DFT results

Within PBEsol+SOC, europium diselenide (EuSe₂) (No. 129) is found to have a net magnetic moment μ of 2.1 μB/atom. Measurements on EuSe2 (tetragonal, I4/mcm) find a saturation moment per atom of 2.333 μB (single crystal, in a saturating field, 2 K, isothermal magnetisation). Cu₄AuCo (No. 47) was studied in GGA-PBEsol, where its average volume per atom equals 12 Å3/atom. ScCsS₂ (No. 194) (under 1 GPa pressure) was studied in HSE06, where its calculated energy gap equals 2.7 eV. Cr₃WTi₂ (No. 123) was studied in LDA, where its calculated energy gap equals 0.0 eV. Within r²SCAN, In₅Te₆ (No. 12) is found to have an average volume per atom of 31 Å3/atom. Bi₂SrO₄ (No. 12) (under 2 GPa pressure) was studied in r2SCAN+D3(BJ), where its electron band mass equals 0.45 m_0. Within SevenNet-0 (machine-learned potential), RhRu₃Ni₂Pt₂ (No. 107) is found to have a formation energy of 0.1 eV per atom. Within r2SCAN+D3(BJ), ordered GaTe₀.₆₂₅Se₀.₃₇₅ (No. 6) (Pm atomic arrangement with 47% mixed pairs) is found to have a formation energy of -0.5 eV per atom.